Formula	Symmetry	expt.	Functional	Result
Be11CAs6	R3	-	diffusion Monte Carlo on cohesion (with LDA's fixed nodes, against r2SCAN+rVV10)	correction by diffusion Monte Carlo to the cohesive energy -0.40 eV per atom
K2LiBaCl5	I4/mcm	-	GGA-PBE	density 2.76 g/cm³; energy above competing phases 39 meV/atom; cohesive energy 3.52 eV/atom
RbNa3SnO3	P2_1	-	r²SCAN	volume 21.0 Å³ per atom
strontium cyanate (SrC2O2N2)	Aea2	-	a learned potential, which relaxed it where DFT didn't	volume, as a learned potential alone relaxes it 11.77 Å³ per atom; formation energy, as a learned potential alone relaxes it -1.278 eV per atom; energy above rivals, as a learned potential alone relaxes it 125 meV per atom
YCrOSe2	C2/m	-	r²SCAN	formation energy -2.09 eV per atom
trilithium vanadate (Li3VO4)	Pmn2_1	volume = 10.65 Å³/atom (diffraction)	r2SCAN+D3	volume 10.2 Å³ per atom
orthorhombic perovskite ScVO3	-	-	r2SCAN+U	density 4.62 g/cm³; energy above competing phases 35 meV/atom
MnFeVO5	C2/c	-	r2SCAN+U	largest altermagnetic splitting 0.49 eV; mean altermagnetic splitting 0.112 eV; lead of the best altermagnetic order over the best other 13.1 meV per magnetic atom
TiMoAl	P6_3/mmc	-	r²SCAN	formation energy -0.30 eV per atom
Mn2Fe2NiZn	P4/nmm	-	r²SCAN	largest atomic moment 3.60 μB; magnetisation 0.00 T; size of the spin polarisation at Fermi level 0.0 %; lead of parallel spins over the best other order -111.7 meV per magnetic atom
V3CrSi8	C222	-	r²SCAN	formation energy -0.37 eV per atom
Mg3PoSe2	Cmc2_1	-	r²SCAN	electronic permittivity by r2SCAN 4.92